ZnNbCu4 (F-43m) by PET-OMat-S (machine-learned potential) → average volume per atom 13.4 A^3/atom
Sr3SSe2 (P-3m1) by r2SCAN → average volume per atom 29.7 A^3/atom
rhombohedral vanadium aluminum carbide (R3m) by PET-OMat-S (machine-learned potential) → average volume per atom 12.0 A^3/atom
Na2InScS4 (P-3m1) by vdW-DF-cx → average volume per atom 20.8 A^3/atom
Ti2CSb (P63/mmc) by TM → average volume per atom 14.6 A^3/atom
orthorhombic AlGa2InAs4 (Pmm2), +1.6% biaxial strain in the (001) plane by r2SCAN+D3(BJ) → average volume per atom 24.2 A^3/atom
tetragonal ReRb2CsO4 (I-4), +1.6% biaxial strain in the (001) plane by r2SCAN → average volume per atom 22.2 A^3/atom
tetragonal AlZnSc2 (P4/mmm), +3% biaxial strain in the (110) plane by PET-OMAD-S (machine-learned potential) → average volume per atom 19.3 A^3/atom
ottemannite Sn2S3 (Pnma), -1.5% biaxial strain in the (001) plane by rVV10 → average volume per atom 24.2 A^3/atom; vs experiment: unstrained Sn2S3 (Pnma): volume = 23.28 Å³/atom (diffraction)
cubic PtMoNbTi (F-43m) by SevenNet-l3i5 (machine-learned potential) → average volume per atom 16.1 A^3/atom
tetragonal Al2CaTe4 (P4/nbm), +0.5% biaxial strain in the (001) plane by r2SCAN → average volume per atom 32.3 A^3/atom
tetragonal Ni2ZrZn (P4/mmm) by TPSS → average volume per atom 13.9 A^3/atom
tetragonal InBN2 (P-4m2), +1.5% uniaxial strain along [001] by MS2 → average volume per atom 10.0 A^3/atom
rock-salt zirconium mononitride, +2.4% uniaxial strain along [001] by HSEsol → average volume per atom 11.9 A^3/atom; vs experiment: unstrained ZrN (Fm-3m): volume = 11.99 Å³/atom (diffraction)
H2GaCl5 (P1) by rVV10 → average volume per atom 22.5 A^3/atom
half-Heusler HfPdSn (F-43m) by BEEF-vdW → average volume per atom 21.7 A^3/atom; vs experiment: volume = 20.83 Å³/atom (diffraction)